First-principles data

* γ-CuTi: EAM (force field) (remark: without LO-TO splitting) highest Γ-point phonon frequency 267 cm-1
* Zn₆S₂Se₃Te [P3m1]: r2SCAN V/N 23 Å3/atom
* MgV2O6 [C2/m], at 4 GPa: mBJ (remark: doubtful) average electron effective mass 1.68 m₀
* Tl₃AsSe₃ [R3m], -2% biaxial strain parallel to (101̄0): PBE average electron effective mass 0.24 m₀
* FeCs₃F₆ [Fm3̄m]: AM05 largest local magnetic moment (spin contribution) 4.147 μ_B
* ZrHf₃O₈ [Pmmm]: PBEsol ΔHf -3.6 eV per atom
* AlScN₂ [P6̄m2]: rSCAN average electron effective mass 0.58 m₀
* Nb₂TaC₃ [P2/m]: PET-OMat-S (machine-learned potential) ΔHf -0.6 eV per atom
* IrCuAl2 [P3m1], on the lattice of NiCuAl2: PBE density of states within about 0.2 eV of the Fermi energy 0.384 states/eV per atom, ⟨vF⟩ 6.691 10⁵ m/s
* PbTiBa₂O₆ [P4/mmm]: SevenNet-0 (machine-learned potential) bulk modulus K 121 GPa
* MgZnSe2 [P4/mmm], +2.25% shear strain between [110] and [001]: PBEsol calculated band-gap energy 0.0 eV
* TiO₂ [P3₂21], +2.4% biaxial strain parallel to (0001): PBE V/N 20 Å3/atom [experiment: unstrained TiO2 (P42/mnm): volume = 10.41 Å³/atom (diffraction)]
* stannite-type SnZnCu₂S₄: r2SCAN V/N 20 Å3/atom [experiment: SnZnCu2S4 (I-4): volume = 20.02 Å³/atom (293 K, diffraction)]
* BaCaZr2O6 [I-42m]: r2SCAN ΔHf -3.6 eV per atom
* W3ReO12 [Amm2]: PBEsol V/N 14 Å3/atom
* rock-salt CsCl, [110] axis strained by +2%, remaining dimensions unchanged: PET-OMAD-S (machine-learned potential) total energy per atom referenced to zero strain 1.034 meV atom⁻¹, longitudinal stress in uniaxial tension (+) or compression (−) 0.397 GPa
* zinc-blende CdTe [F-43m], -4.5% uniaxial strain along [111], other dimensions held: HSE06@PBE calculated lowest direct band-gap energy E_dir 1.238 eV [experiment: unstrained CdTe (cubic, F-43m): band gap = 1.45 eV]
* chalcopyrite GaAgSe₂ [I4̄2d]: LDA lowest zone-center optical phonon frequency (negative if imaginary) 16.34 cm-1
* Sn₄InPdAu₂ [P2/m], +0.75% biaxial strain parallel to (001): SevenNet-l3i5 (machine-learned potential) total energy per atom referenced to zero strain 0.453 meV atom⁻¹, average in-plane stress (tensile positive) 0.386 GPa
* Sn₂Co₃Ag₃ [R3̄m]: PET-OMat-S (machine-learned potential) Hill shear modulus 24.75 GPa, E_Hill 68.70 GPa, elastic tensor component C11 173.0 GPa, elastic tensor component C12 91.24 GPa, elastic tensor component C13 57.89 GPa, elastic tensor component C33 164.9 GPa
* CdMnS2 [Cm], -1.2% uniaxial strain along [100]: LDA directionally averaged hole effective mass (harmonic mean) 0.827 m₀, largest local magnetic moment (spin contribution) 4.399 μ_B, total energy per atom referenced to zero strain 0.500 meV atom⁻¹, longitudinal stress in uniaxial tension (+) or compression (−) -0.601 GPa
* Sn₂Ca₂SrBa [Pmn2₁]: PBEsol (remark: doubtful: the gap is so narrow that the bands may be inverted) average electron effective mass 0.19 m₀
* Pb₁₁Si [P1]: PBE V/N 31 Å3/atom
* GaS [Fm3̄m]: r2SCAN density of states at the Fermi energy 0.438 states/eV per atom, ⟨vF⟩ 8.361 10⁵ m/s
* WV₂C₃ [P6̄2c], fixed V₂WN₃ cell: rev-vdW-DF2 density of states within about 0.4 eV of the Fermi energy 0.717 states/eV per atom
* Sn₃Ge₂ [P4/mbm], [110] axis strained by +1%, remaining dimensions unchanged: revTPSS density of states within about 0.2 eV of the Fermi energy 0.483 states/eV per atom
* TiHfO₄ [P4/mmm], fixed HfZrO₄ cell: PBEsol lowest zone-center optical phonon frequency (negative if imaginary) -322.3 cm-1
* Pt [Fm-3m]: PBE density of states within about 0.2 eV of the Fermi energy 1.893 states/eV per atom, ⟨vF⟩ 4.095 10⁵ m/s, Hill shear modulus 55.40 GPa, E_Hill 154.9 GPa, elastic tensor component C11 312.3 GPa, elastic tensor component C12 223.6 GPa [experiment: shear modulus = 64 GPa (approximate, depends on sample preparation), Young's modulus = 168 GPa (isotropic), C11 = 346.7 GPa (single crystal, 300 K), C12 = 250.7 GPa (fcc, 298 K)]
* Nb4Ag [I4/mmm]: PBEsol V/N 17 Å3/atom
* Zn2SnS3 [P-3m1]: PBEsol (remark: without LO-TO splitting) highest Γ-point phonon frequency 275 cm-1
* InSc₂YN₄ [I4̄m2], -1% biaxial strain parallel to (001): LDA total energy per atom referenced to zero strain 3.164 meV atom⁻¹, average in-plane stress (tensile positive) -4.243 GPa
* VCo2NiSi2 [Pmn21], at 2 GPa: PBE lattice parameter a 3.629 Å, b 5.643 Å, unit cell dimension c 6.823 Å, ρ_calc 6.743 g/cc, average distance from each atom to its closest neighbor 2.318 Å, shortest V nearest-neighbour distance 2.507 Å